DFT results

At the r²SCAN level, ordered In0.25Ga0.75As0.5Sb0.5 (Amm2) ((010) in-plane biaxial strain of +4.5%) shows a cell parameter a of 4.430 Å, a b-axis lattice constant of 8.340 Å, a cell parameter along the c axis of 12.59 Å, a density of 5.121 g cm⁻³, an average distance from each atom to its closest neighbor of 2.605 Å and a shortest Sb–neighbor distance in the first coordination shell of 2.633 Å.
At the SevenNet-l3i5 (machine-learned potential) level, NbCrC (P3m1) shows a cell volume per atom of 12.3 Å3/atom.
According to HSE, VGaC2 (P6_3mc) has a computed energy band gap of 1.00 eV.
At the LAK level, MoTiN2 (P-6m2) ((0001) in-plane biaxial strain of +0.8%) shows an average DOS within approximately ±0.2 eV of the Fermi level of 0.271 states/eV per atom and an average v_F of 2.144 10⁵ m/s.
At the SCAN level, Sn2NbTe6 (C2/m) (remark: doubtful: the average over energy may be far from the value at the Fermi level itself, and can even change the other way) shows an average DOS within approximately ±0.2 eV of the Fermi level of 0.414 states/eV per atom.
According to r²SCAN, ordered PbSe0.5Te0.5 (R-3m) has a computed energy band gap of 0.78 eV. Experimentally, PbSe0.5Te0.5 (alloy, Fm-3m) has a band gap of 0.3 eV (300 K, optical gap).
At the DFT-LDA level, ordered Ga0.5Al0.5As0.5Sb0.5 (R3m) ((0001) in-plane biaxial strain of +1.6%) shows an elastic strain energy of 4.950 meV atom⁻¹ and an average in-plane stress (tensile positive) of 1.996 GPa.
According to GGA-PBE, ZrGeSi2O8 (C2/m) (+2.4% biaxial strain in the (001) plane, other dimensions held) has a directional harmonic mean hole mass ⟨1/m_h*⟩⁻¹ of 1.591 mₑ.
According to r²SCAN, ordered Sn0.5Si0.5O2 (P2) (ε_[010] = -2%, uniaxial) has a cell parameter a of 5.774 Å, a b-axis lattice constant of 5.158 Å, a cell parameter along the c axis of 8.413 Å, a density of 4.232 g cm⁻³, an average distance from each atom to its closest neighbor of 1.713 Å and a shortest Si–neighbor distance in the first coordination shell of 1.616 Å.
According to GGA-PBE, BaFeSnTe4 (I-4) has a magnetic moment of 0.57 μB per atom.
At the GGA-PBEsol level, Y2GeSiO7 (Cm) shows a CBM effective mass of 0.47 mₑ.
At the MACE-MPA-0 (machine-learned potential) level, MoVC2 (P4/mmm) shows a lowest ω_opt(Γ) (< 0 if imaginary) of 77.66 cm^-1.
At the DFT-LDA level, ZrTi2CN2 (I4/mmm) shows an average DOS within approximately ±0.2 eV of the Fermi level of 0.389 states/eV per atom.
At the SevenNet-l3i5 (machine-learned potential) level, zinc monoxide (P6_3mc) shows a cell volume per atom of 12.4 Å3/atom.
According to GGA-PBE, willemite-II trisilicon tetranitride (+2.25% shear deformation between [001] and [110]) has an elastic strain energy of 3.247 meV atom⁻¹ and a shear stress component of 4.723 GPa.
At the r²SCAN+D3(BJ)-ATM level, Zr2Ba3S7 (I4/mmm) (-2.4% biaxial strain parallel to (001), zero out-of-plane strain) shows a directional harmonic mean hole mass ⟨1/m_h*⟩⁻¹ of 0.823 mₑ, an elastic strain energy of 17.49 meV atom⁻¹ and an average in-plane stress (tensile positive) of -4.682 GPa.
According to GGA-PBEsol, NaBiHfTiO6 (F-43m) has a cell volume per atom of 12.4 Å3/atom.
At the r²SCAN level, ordered SrZr0.5Ti0.5O3 (P4/mmm) (under 2 GPa pressure) shows a cell volume per atom of 13.0 Å3/atom.
According to GGA-PBE, Cu5Ni3Pt2 (C2/m) (+3% [100] uniaxial strain, lateral dimensions fixed) has an average distance from each atom to its closest neighbor of 2.574 Å, a shortest Ni–neighbor distance in the first coordination shell of 2.570 Å and a distance from Ni to its farthest first-shell neighbor of 2.672 Å.
According to CHGNet 0.3.0 (machine-learned potential), PdTe2 (P-3m1) (+3.6% biaxial strain in the (0001) plane) has a lowest ω_opt(Γ) (< 0 if imaginary) of 49.92 cm^-1.
At the PET-MAD-S 1.6+D3(BJ) (machine-learned potential) level, PtHfS4 (P2/m) ((100) in-plane biaxial strain of +1%) shows a cell volume per atom of 20.7 Å3/atom.
According to DFT-LDA, ordered Hf0.25Zr0.5Ti0.25O2 (Pm) (ε_[001] = +1%, uniaxial) has a directional harmonic mean hole mass ⟨1/m_h*⟩⁻¹ of 2.529 mₑ, an elastic strain energy of 0.191 meV atom⁻¹ and an applied uniaxial stress (σ > 0 for tension) of 0.398 GPa.
At the GGA-PBEsol level, Sn2WSiO8 (R3m) shows a formation energy from the elements of -1.84 eV per atom.
According to GGA-PBEsol, PtNi4Fe3 (I4/mmm) has a magnetic moment of 1.37 μB per atom.
At the DFT-LDA level, NaLi2As (Fm-3m) shows an elastic stiffness constant C44 of 36.43 GPa, a Poisson's ratio (Hill) of 0.194, a v_L (polycrystal) of 5.159 km s⁻¹, a polycrystalline shear wave velocity of 3.179 km s⁻¹ and a θ_D from elastic constants of 420.0 K.
According to MACE-MPA-0+D3(BJ) (machine-learned potential), ordered K3Ta0.5Nb0.5O8 (C2) (-3% biaxial strain parallel to (001), zero out-of-plane strain) has an elastic strain energy of 9.070 meV atom⁻¹ and an average in-plane stress (tensile positive) of -3.368 GPa.
At the GGA-PBEsol level, TiPbCSn (P3m1) (under 4 GPa pressure) shows a cell volume per atom of 19.5 Å3/atom.
According to CHGNet 0.3.0+D3(BJ) (machine-learned potential), ordered Ga0.6Al0.4As0.6Sb0.4 (I-4m2) (under 3 GPa pressure) has a cell volume per atom of 23.7 Å3/atom.
At the GGA-PBEsol level, Ru5W2Ta3 (P2/m) shows an average DOS within approximately ±0.2 eV of the Fermi level of 0.624 states/eV per atom.
At the GGA-PBEsol level, Sc3BSn (Pm-3m) (ε_[111] = -1%, uniaxial) (remark: without LO-TO splitting) shows an ω_max(Γ) of 492 cm^-1.
According to GLLB-SC, lead niobate (R3) ((0001) in-plane biaxial strain of +0.5%) (remark: doubtful) has a CBM effective mass of 4.67 mₑ.
At the r²SCAN level, HfSrSb2S2 (P4mm) shows a formation energy from the elements of -1.15 eV per atom.